First-principles data

Ir3Co5 [Fmm2]
functional: DFT (PBEsol)
spin polarisation near the Fermi level: -8.08 %
largest atomic spin magnetic moment: 1.597 μB

ScAuGe [P63mc], at 10 GPa
functional: PET-MAD-S 1.6 (machine-learned potential)
average volume per atom: 17 Å³ per atom
lab value: ScAuGe (P63mc) at ambient pressure: volume = 18.34 Å³/atom (diffraction)

LiNbCl6, sheet
functional: r2SCAN meta-GGA
EA: 5.3 eV

CuPt-ordered In2PAs [R3m], +1% uniaxial strain along [0001]
functional: PBE0
calculated band gap: 1.2 eV